Calculations on Zn3Hf (Pm-3m, cubic) with RPBE yield a bulk modulus of 93 GPa.
With GGA-PBEsol, we obtain for GeSiCSn (Pmm2, orthorhombic) an a-axis length of 3.237 angstrom, a b-axis length of 3.970 angstrom, a c of 5.552 angstrom, a volumetric mass density of 5.385 g/cm^3 and a mean nearest-neighbour distance of 2.114 angstrom.
Calculations on ScV3As5 (P-62m) with GGA-PBEsol yield a ΔH_f of 0.04 eV atom⁻¹.
Calculations on Ge2HfTiO6 (P4/mmm) (on the lattice of Sn2HfTiO6) with GGA-PBEsol (remark: doubtful) yield a reciprocal of the direction-averaged inverse hole effective mass of 1.595 m₀.
Calculations on ordered Ba0.5Ca0.5SnO3 (P4/mmm, tetragonal) (under biaxial strain of -1.6% in the (001) plane) with LDA yield an a-axis length of 3.974 angstrom, a c of 8.142 angstrom, a volumetric mass density of 6.595 g/cm^3, a mean nearest-neighbour distance of 2.159 angstrom, a d_min(O–first shell) of 1.988 angstrom and a longest O–neighbour distance in the first coordination sphere of 2.073 angstrom.
With r²SCAN, we obtain for PdCo (Pm-3m, cubic) (remark: doubtful: it includes the strain energy of another functional's geometry) a ΔH_f of 0.05 eV atom⁻¹.
Calculations on Cs4Au6S5 (P31m) (+3% biaxial strain in the (0001) plane) with GGA-PBEsol yield a V/N of 33.1 Å³/atom. In experiments on unstrained Cs4Au6S5 (P31m), the volume is 32.04 Å³/atom (diffraction).
With LDA, we obtain for SrZnHf2O6 (P4/mmm) a calculated band gap of 0.40 eV.